| compound | space group | case | functional | remark | result | experiment |
|---|---|---|---|---|---|---|
| NiAl12 | Im-3 | neutral Al-on-Ni antisite, 52-atom cell, Ni-rich | SevenNet-l3i5 (machine-learned potential) | - | ΔEf 1.98 eV | - |
| ZrPd2Si2 (zirconium palladium silicide) | Cmc2_1 | - | PET-OMAD-S (machine-learned potential) | - | ΔHf -0.87 eV/atom | - |
| N1 Si1 W2 | P2 | - | LDA | - | near-Fermi-level density of states (DOS, window half-width ≈ 0.4 eV) 0.392 states/eV per atom | - |
| Pd-Ni-Zn-In compound PdNiZnIn | F-43m | (110) surface plane, 4.3 Å thin film | r²SCAN | - | electron work function 4.44 eV | - |
| Ni-Ga compound Ni5Ga6 | C2/m | - | GGA-PBEsol | doubtful: it relaxed to a cell whose proportions differ from the given one's by over 8% | near-Fermi-level density of states (DOS, window half-width ≈ 0.4 eV) 0.419 states/eV per atom | - |
| B19 TiPt | Pmma | - | GGA-PBEsol | - | mean atomic volume 15.1 Å³/atom | TiPt (Pm-3m): volume 16.26 Å³/atom (diffraction) |
| La2ScGe2 | P4/mbm | (100) surface, 7.5 Å film | GGA-PBEsol | - | electron work function 2.63 eV | - |
| TlCuBiCl6 | C2 | (100) surface, 13.8 Å film | HSE | - | IP 7.62 eV | - |
| Fe-Co-Ni compound Fe3Co2Ni2 | R3m | Pd at the Ni position (site 2 of 2), x_Pd = 25% | GGA-PBEsol | - | cell length a 2.507 Å; c 43.02 Å; average distance from the impurity site to the 12 nearest atoms 2.577 Å; relative change in volume per atom 4.061 % | - |
| VIr3 | Pm-3m | - | rev-vdW-DF2 | - | near-Fermi-level density of states (DOS, window half-width ≈ 0.4 eV) 0.671 states/eV per atom | - |
| CuAlTe2 (copper aluminum telluride) | Pm | ultrathin sheet, 3 ML | HSE06+D3 | doubtful | cleavage energy 0.24 J/m² | - |
| Ag1 Cl6 Fr2 Sb1 | Fm-3m | neutral H in an interstitial position, 30 atoms per supercell, pure elements as reference | TM | doubtful: it includes the strain energy of another functional's geometry | ΔEf 2.31 eV | - |
| Ba-In-Al compound Ba5InAl5 | P-6m2 | Sn at the Al position (4-fold site), 1 in every 15 substituted | HSE03 | - | near-Fermi-level density of states (DOS, window half-width ≈ 0.4 eV) 0.562 states/eV per atom | - |
| wurtzite-stannite Cu2CdGeS4 | Pmn2_1 | Ag at the Cd position, 1 in every 4 substituted | MS0 | - | calculated largest energy gap near the Fermi level 0.925 eV; calculated ε(lowest unoccupied) − ε(highest occupied) 0.000 eV | undoped Cu2CdGeS4 (orthorhombic wurtzite-like, Pmn21): band gap 2.05 eV (quoted from earlier experiment) |
| C2 Hf3 N3 Zr2 | R3m | Ta at the Zr position (next to 6 N), x_Ta = 25% | GGA-PBEsol | - | near-Fermi-level density of states (DOS, window half-width ≈ 0.4 eV) 0.257 states/eV per atom | - |
| Pb3CdSSe3 | Imm2 | sheet, 1 layer | optB88-vdW | - | electron effective mass m* 0.24 m0 | - |
| Sc3S4 (scandium sulfide) | Cmmm | Bi at the Sc position (site 2 of 2), 1 in every 12 substituted | r²SCAN | - | cell length a 7.522 Å; b-axis length 10.36 Å; c 3.718 Å; average distance from the impurity site to the 6 nearest atoms 2.728 Å; relative change in volume per atom 3.390 % | - |
| SrPtSb (strontium platinum antimonide) | P-6m2 | - | MS-B86bl | - | calculated band gap Eg 0.00 eV | - |
| hP12-WB2 | P63/mmc | Bi substituting for W, 1 in 16 | LDA | doubtful: it includes the strain energy of another functional's geometry | energy of substitution 7.64 eV | - |
| Sc-Zr-Pd compound Sc3ZrPd2 | P4/mmm | (110) surface plane, 9.3 Å thin film | GGA-PBEsol | - | specific surface energy 1.34 J/m² | - |
| V-Mo compound V2Mo5 | C2/m | (001) surface plane, 20.4 Å thin film | HSE | doubtful: it includes the strain energy of another functional's geometry | specific surface energy 3.57 J/m² | - |
| Hf2CrN3 (hafnium chromium nitride) | Immm | (001) surface plane, 9.2 Å thin film | HSE | doubtful: it includes the strain energy of another functional's geometry | specific surface energy 2.86 J/m² | - |
| Hg4 Se2 Te3 Zn1 | Imm2 | (100) surface plane, 4.4 Å thin film | r²SCAN | - | electron affinity 4.02 eV | - |
| LuAgSn | P63mc | (10-10) surface, 8.0 Å film | GGA-PBEsol | - | near-Fermi-level density of states (DOS, window half-width ≈ 0.2 eV) 0.672 states/eV per atom | - |
| C1 Fe1 La1 N1 | P4/nmm | (100) surface plane, 5.4 Å thin film | GGA-PBEsol | - | near-Fermi-level density of states (DOS, window half-width ≈ 0.2 eV) 0.749 states/eV per atom; spin polarisation near the Fermi level -19.48 %; largest single-site spin moment (m_max) 1.420 Bohr magnetons | - |
| Ti-Mo-Ni-Al compound TiMoNi2Al4 | Pmm2 | neutral Mo on the Ti site, 32-atom simulation cell | SG4 | - | near-Fermi-level density of states (DOS, window half-width ≈ 0.4 eV) 0.609 states/eV per atom | - |
| HgSnS (mercury tin sulfide) | P3m1 | (11-20) surface plane, 9.9 Å thin film | LDA | - | IP 5.04 eV | - |
| Ti-In-Al compound Ti3InAl2 | P4/mmm | (110) surface plane, 4.0 Å thin film | r²SCAN+SOC | - | specific surface energy 1.68 J/m² | - |
| Ti-Cu-Ga compound Ti3CuGa3 | C2/m | (001) surface plane, 13.4 Å thin film | HSE | - | electron work function 4.26 eV | - |
| In4GaAs4Sb | I-4m2 | (100) surface, 8.6 Å film | r²SCAN | - | IP 4.86 eV | - |
| FeCoPd2P2 (iron cobalt palladium phosphide) | P-4m2 | Cl at the P position, 1 in every 8 substituted | r²SCAN+SOC | - | near-Fermi-level density of states (DOS, window half-width ≈ 0.4 eV) 0.450 states/eV per atom | - |
| delta-HfN | - | Li at the Hf position, x_Li = 25% | MS-PBEl | - | near-Fermi-level density of states (DOS, window half-width ≈ 0.4 eV) 0.116 states/eV per atom | - |